compound	symmetry	system	method	remark	result	measured
cubic BaFeO3	Pm-3m	+2.4% biaxial strain in the (111) plane, other dimensions held	PET-OMat-S (machine-learned potential)	without LO-TO splitting	top zone-centre optical mode 396 1/cm	-
RbBe2F5	C2	-	r2SCAN+D4	-	average electron effective mass 0.58 mₑ	-
CaCu2SiSe2Te2	C2	-	DFT-r2SCAN	-	volume per atom 25.4 Å^3/atom	-
LiTiRhSn	F-43m, no. 216	-	PET-OMAD-S+D3(BJ) (machine-learned potential)	without LO-TO splitting	top zone-centre optical mode 426 1/cm	-
Na2PH	I4mm, no. 107	-	mTASK	-	average electron effective mass 0.56 mₑ	-
L11 PdAg	-	-	optB88-vdW	-	basal-plane ρλ 8.084 10⁻¹⁶ Ω m²; ρλ figure of merit for c-axis transport 13.59 10⁻¹⁶ Ω m²	-
SrCrO4	I41/amd, no. 141	-	LAK	-	theoretical energy band gap 2.60 eV	SrCrO4 (P21/c): optical gap = 2.45 eV (taken as an indirect gap, at an unstated temperature, by optical absorption, on a single crystal)
BiAlPAs	Cc, no. 9	-	DFT-PBEsol	-	lowest Γ-point phonon frequency excluding acoustic modes (imaginary reported as negative) 44.97 1/cm	-
tetragonal scheelite BiVO4	I41/a, no. 88	+3% biaxial strain in the (110) plane, other dimensions held	r2SCAN+rVV10	-	energy relative to the unstrained structure 19.99 meV atom⁻¹; avg. in-plane stress (+ = tension) 6.842 GPa	-
La2Ir2Zn	Immm, no. 71	-	r2SCAN+rVV10	-	theoretical energy band gap 0.00 eV	-
VWS4	Amm2, no. 38	on the lattice of NbWS4	PBEsol+DMFT	-	maximum dynamically screened moment of a d shell in the paramagnetic state 0.535 Bohr magnetons; largest instantaneous d-electron local moment 1.827 Bohr magnetons; quasiparticle mass enhancement 1.544	-
MgPt2Al	I4/mmm, no. 139	-	HISS+SOC	-	average DOS within approximately ±0.2 eV of the Fermi level 0.163 states/eV per atom; mean magnitude of the group velocity on the Fermi surface 13.23 10⁵ m/s	-
Al5Bi3Se3	Pmm2, no. 25	-	DFT (LDA)	-	volume per atom 28.9 Å^3/atom	-
BaIr2Sb2	I4/mmm, no. 139	-	DFT-PBEsol	-	average DOS within approximately ±0.2 eV of the Fermi level 0.545 states/eV per atom; Hill shear modulus 36.96 GPa; polycrystalline Young's modulus (Hill) 95.47 GPa; C11 147.0 GPa; C12 63.74 GPa; C13 55.44 GPa	-
Rb2PdF3Br	Amm2	-	DFT-r2SCAN	-	lowest Γ-point phonon frequency excluding acoustic modes (imaginary reported as negative) 45.35 1/cm	-
In2GaAl3P6	C222, no. 21	-	GW (G0W0 from r2SCAN)	-	theoretical direct band gap 2.453 eV	-